DFT results

Ge<sub>3</sub>As<sub>2</sub>Te<sub>6</sub> in R-3m / DFT-r2SCAN / magnetic moment per atom 0.00 Bohr magnetons per atom
TiAsTe in Immm / DFT-r2SCAN / ΔE<sub>f</sub> -0.76 eV atom⁻¹
ordered TiGe<sub>0.75</sub>Si<sub>0.25</sub> in P2<sub>1</sub>/m, (014) surface plane / DFT-PBEsol / surface energy σ 1.41 J m-2
MgIn<sub>7</sub>Si<sub>4</sub>F<sub>24</sub> in P-43m / DFT-r2SCAN / V/N 16.5 Å^3/atom
IrAl31Sb8As24 in R3m / r2SCAN+rVV10 / mass density 4.08 g/cm^3 / signed distance to the hull of all other phases (positive above) 91 meV/atom / cohesive energy (E<sub>coh</sub>) 3.87 eV atom⁻¹
chalcopyrite MgSnAs<sub>2</sub> / DFT-r2SCAN / mass density 4.40 g/cm^3 / signed distance to the hull of all other phases (positive above) -40 meV/atom / cohesive energy (E<sub>coh</sub>) 3.09 eV atom⁻¹
BaZnOSe in P6<sub>3</sub>mc / DFT-HSE06 / theoretical direct gap E<sub>g</sub>^dir 3.07 eV / theoretical electronic band gap E<sub>g</sub> with SOC included 2.95 eV
Pr2Ni3Ga in R-3m / DFT-r2SCAN / ΔE<sub>f</sub> -0.31 eV atom⁻¹
ordered GeTe<sub>0.25</sub>Se<sub>0.75</sub> in Pmn2<sub>1</sub>, (100) surface plane / band alignment in G0W0 (on r2SCAN's bands) / IP (G0W0) 5.02 eV / electron affinity χ of the lowest-energy surface from G_0W_0 4.20 eV
ScNbN<sub>2</sub> in Pnma, V<sub>N</sub>[0] center, μ_N at the N-rich limit / DFT-r2SCAN / formation enthalpy 3.08 eV
Mn<sub>4</sub>Co<sub>8</sub>Ga<sub>3</sub>Si in R-3m / DFT-r2SCAN / V/N 11.3 Å^3/atom
PdPt8 in I4/mmm, (301) surface / DFT-r2SCAN / surface energy σ 1.67 J m-2
ZnMoO4 in P-1, Cl on O's site / the study of a defect in HSE06 (with r2SCAN's lattice and size correction) / donor level below the CBM (HSE06) 1.73 eV / defect acceptor ionization energy E<sub>A</sub> − E<sub>V</sub> calculated with HSE06 4.74 eV / deepest defect transition level measured from the nearer of the VBM and CBM (HSE06) 1.73 eV
Sc3Au2Hg3 in P-62m / DFT-r2SCAN / B<sub>0</sub> 92 GPa
Ba3In2O6 in Pmc21 / DFT-r2SCAN / V/N 16.8 Å^3/atom [experiment: Ba3In2O6 (I4/mmm): volume = 17.33 Å³/atom (diffraction)]
Ba<sub>2</sub>CaP<sub>2</sub> in Ibam / r2SCAN+rVV10 / V/N 33.1 Å^3/atom
Bi<sub>4</sub>As<sub>2</sub>S<sub>3</sub> in R-3m / r2SCAN+rVV10 / magnetic moment per atom 0.00 Bohr magnetons per atom
BaCrTeO6 in C2, (10-1) surface / DFT-r2SCAN / surface energy σ 0.62 J m-2
CrO in P4<sub>2</sub>/mmc / DFT-r2SCAN / magnetic moment per atom 0.00 Bohr magnetons per atom
Mn2Co3Ge in P-3m1 / DFT-r2SCAN / maximum local magnetic moment 3.18 μ_B / spontaneous magnetization 1.53 T / absolute spin polarisation at the Fermi level 89 % / energy gain of the FM state over the most stable alternative spin configuration 55 meV per magnetic atom
Lu7Nb8WC16 in P-1 / DFT-r2SCAN / modulus of rigidity 181 GPa / elastic modulus (E) 431 GPa
ZrSi<sub>2</sub>O<sub>6</sub> in C2/c / DFT-r2SCAN / ΔE<sub>f</sub> -3.21 eV atom⁻¹
TbBiTe<sub>3</sub> in R3m / r2SCAN+rVV10 / ΔE<sub>f</sub> -0.95 eV atom⁻¹
CdAl<sub>4</sub>Sb<sub>4</sub>S in R3m, (11-20) surface plane / the study of adsorption in HSE06 (starting from r2SCAN+rVV10's structures) / oxygen adsorption energy calculated with the HSE06 hybrid functional -0.02 eV / sulfur adsorption energy calculated with the HSE06 hybrid functional -0.33 eV / HSE06 adsorption energy difference ΔE_O* − ΔE_S* 0.31 eV
BaTi<sub>5</sub>O<sub>11</sub> in P2<sub>1</sub>/c / evGW0 / theoretical E<sub>gap</sub> 4.84 eV
Zr5CuPb3 in P63/mcm / DFT-r2SCAN / V/N 21.9 Å^3/atom
PbFCl-type ZrOS, gap: HSE06, wavelength: 589, thickness: 500 / an independent-particle absorption spectrum (r2SCAN, shifted to HSE06's gap) / theoretical energy of the absorption threshold above the fundamental gap 0.81 eV / 589 nm refractive index 3.20 / refractive-index anisotropy at 589 nm 0.111
BiSbTe<sub>3</sub> in R3m / DFT-HSE06 / free-standing single-layer band gap calculated with the HSE06 hybrid functional 1.24 eV
ZnIn2SnSb4 in I-42m / HSE06 with spin-orbit coupling / ΔE<sub>g</sub> (smallest vertical gap minus band gap, HSE06 with SOC) 0.00 eV / HSE06 band gap reduction due to spin-orbit coupling 0.26 eV
ScGa7N8 in Cm / DFT-r2SCAN / temperature derivative of the energy gap near 300 K at constant lattice parameters, from r2SCAN lattice dynamics -0.351 meV/K
La<sub>2</sub>Mn<sub>3</sub>FeSi<sub>4</sub> in P-4m2 / DFT-r2SCAN / V/N 17.9 Å^3/atom
Ba<sub>2</sub>ZnSb<sub>2</sub> in Ibam, start: r²SCAN / GW (G0W0@r2SCAN) / theoretical E<sub>gap</sub> 0.97 eV